| Crystal | Symmetry | System | experiment | Method | Remark | Result |
|---|---|---|---|---|---|---|
| ordered ZnS₀.₂Te₀.₈ | No. 139 | - | - | PBE | - | E_f -0.2 eV per atom |
| Pb2OSe | P-4m2 | on the lattice of Pb2OS | - | rev-vdW-DF2 | - | average nearest-neighbor distance 2.715 Å; mean bond length between the Se site and its 4 nearest neighbours 2.715 Å |
| In2GaAlO6 | P-6m2 | +2% biaxial strain in the (0001) plane, other dimensions held | - | MACE-MPA-0 (machine-learned potential) | - | energy relative to the unstrained structure 10.94 meV/atom; ⟨σ∥⟩ (tension positive) 7.159 GPa |
| InGaAlN₃ | No. 8 | - | - | PBEsol | - | V/N 12 Å3/atom |
| CuNiSe₂ | No. 156 | - | - | LDA | - | average DOS within approximately ±0.2 eV of the Fermi level 0.982 states/eV per atom; Fermi velocity averaged over the Fermi surface 3.685 10⁵ m/s |
| ZrVSe₂Te₂ | - | 2D sheet, in-plane εxx = εyy = +1.6% | - | PBEsol | - | total magnetic moment per atom 0.2 Bohr magnetons per atom |
| W2IrPt | Pmm2 | - | - | optB88-vdW | - | V/N 15 Å3/atom |
| TaVCSi | No. 160 | - | - | PBE | - | length of lattice vector a 3.040 Å; length of lattice vector c 19.49 Å; D_calc 8.683 g/cm³; average nearest-neighbor distance 2.230 Å; shortest center-to-vertex distance in the Si coordination polyhedron 2.682 Å; longest center-to-vertex distance in the Si coordination polyhedron 3.040 Å |
| ZnGeN₂ | No. 160 | at a pressure of 2.5 GPa | ZnGeN2 (Pna21) at ambient pressure: highest zone-centre phonon = 785.9 cm⁻¹ (single crystal, polarized micro-Raman) | PET-OMat-S (machine-learned potential) | without LO-TO splitting | ω_max(Γ) 744 cm-1 |
| Zn2HfSiO6 | P21/c | - | - | PBEsol | doubtful | hole effective mass (harmonic mean over directions) 1.699 m_0 |
| GaAlNAs | Pmm2 | - | - | PBE | - | average DOS within approximately ±0.2 eV of the Fermi level 0.162 states/eV per atom; Fermi velocity averaged over the Fermi surface 4.706 10⁵ m/s |
| Ge3Sb2S3Te3 | Cm | -1.5% biaxial strain in the (100) plane | - | PBEsol | - | V/N 25 Å3/atom |
| ordered MgCl₁.₅Br₀.₅ | No. 156 | - | - | PBE+D3(BJ) | - | electron effective mass m* 0.36 m_0 |
| KLaRu₂O₆ | No. 121 | ε_biax = +1.5% in the (001) plane | - | r2SCAN | - | average DOS within approximately ±0.2 eV of the Fermi level 0.294 states/eV per atom; spin polarization near EF -92.68 %; maximum local spin moment 1.401 μ_B; energy relative to the unstrained structure 5.324 meV/atom; ⟨σ∥⟩ (tension positive) 4.741 GPa |
| FeCoB | No. 8 | +0.8% axial strain in the [010] direction | - | PBEsol | - | longest center-to-vertex distance in the B coordination polyhedron 2.142 Å; mean transverse normal strain -0.233 % |
| cubic CrN | - | - | ordered moment = 2.4 μB (for Cr, in the orthorhombic phase below the Néel point, by neutron diffraction); CrN (Fm-3m): Poisson's ratio = 0.22 (film) | PBEsol | not the ground state | elastic constant C12 95.30 GPa; elastic constant C44 66.27 GPa; maximum local spin moment 1.849 μ_B; isotropic Poisson ratio (VRH) 0.298; longitudinal sound speed in the polycrystalline material 7.207 km s⁻¹; isotropic aggregate VS 3.868 km s⁻¹ |
| CrO₃ | No. 40 | +1% axial strain in the [100] direction | unstrained CrO3 (Ama2): optical gap = 2.0 eV (crystalline) | r2SCAN | - | theoretical lowest direct band-gap energy E_dir 2.083 eV |
| LaScO3 | P-3m1 | - | - | PBEsol | without LO-TO splitting | ω_max(Γ) 623 cm-1 |
| ordered HgSe₀.₅Te₀.₅ | No. 156 | - | - | Stillinger-Weber (force field) | - | V/N 31 Å3/atom |
| Ti2ZrMoSi4 | Pmm2 | - | - | LDA | - | E_f -0.5 eV per atom |
| ordered Hf₀.₅Zr₀.₅SSe | - | 2D sheet | - | PBE | - | CBM depth below vacuum 5.2 eV |
| Ag₃CuIn₈ | No. 21 | - | - | PBEsol | doubtful: it includes the strain energy of another functional's geometry | E_f 0.0 eV per atom |
| HgZn₅S₆ | No. 6 | - | - | PET-OMat-S (machine-learned potential) | - | minimum optical phonon frequency ω_min at the Γ point (imaginary modes negative) 32.11 cm-1 |
| NbSSe | - | 2D sheet, in-plane εxx = εyy = +0.75% | - | GFN1-xTB (tight binding) | - | average DOS within approximately ±0.2 eV of the Fermi level 1.548 states/eV per atom; energy relative to the unstrained structure 1.006 meV/atom; average in-plane stress σ2D (+ tensile, − compressive) 0.525 N/m |